Formula & Space group & Case & Functional & Result & measured \\
\hline
As2 Ga1 In1 & - & slab model of the (110) surface, about 8 Å thick, with antimony in place of the outermost arsenic & MS0 & calculated direct band gap 0.906 eV & - \\
Hf1 In2 Se3 & P21/m, no. 11 & - & HISS+SOC & calculated direct band gap 0.866 eV; hole effective mass mh* harmonically averaged over directions 0.241 m_e & - \\
Ag1 C2 Li1 & P-6m2, no. 187 & (11-20) slab, film thickness 5.6 Å & HISS & calculated direct band gap 3.528 eV & - \\
Cl2 K1 Tl1 & Fm-3m, no. 225 & - & GGA-PBEsol & calculated direct band gap 4.101 eV & - \\
Bi1 Cl1 F2 & - & slab model of the (001) surface, ~14 Å thick, indexed on the ordered crystal's axes & DFT-LDA & calculated direct band gap 3.378 eV & - \\
Bi1 Sc1 Se3 & P21/m, no. 11 & - & HSE06 hybrid DFT & calculated direct band gap 1.784 eV & - \\
Sc1 Si1 Te3 & P-31m, no. 162 & freestanding sheet, layer count 2 & HSE06+D3 & calculated direct band gap 1.700 eV & - \\
BaSiF6 & Fm-3m & - & r2SCAN-L & calculated direct band gap 7.215 eV & - \\
Lu2 O5 Zr1 & Cmcm, no. 63 & (010) slab, film thickness 10.9 Å & HISS+SOC & calculated direct band gap 5.028 eV & - \\
Br5 P1 Rb2 & I4mm, no. 107 & - & WC & calculated direct band gap 2.587 eV & - \\
As1 P1 & P21/m, no. 11 & freestanding sheet, layer count 4 & HSE06+D3(BJ) & calculated direct band gap 0.977 eV & bulk As1 P1 (alloy, Cmce): band gap = 0.23 eV (FTIR absorption) \\
Li2 Na2 Pb1 Sb2 & R-3m, no. 166 & (0001) slab, film thickness 8.4 Å & TASK & calculated direct band gap 1.661 eV & - \\
C1 Sc1 Se1 Y1 & R3m, no. 160 & (11-20) slab, film thickness 5.4 Å & HISS & calculated direct band gap 1.411 eV & - \\
CdHgOSe & Pca21 & (100) surface, 13.4 Å film & HSE06 hybrid DFT & calculated direct band gap 1.020 eV & - \\
Ca2PtO4 & Pbam & (100) surface, 11.4 Å film & HISS+SOC & calculated direct band gap 2.267 eV & - \\
Cl2 Li1 & P-1, no. 2 & (100) slab, film thickness 7.0 Å & HISS & calculated direct band gap 5.274 eV & - \\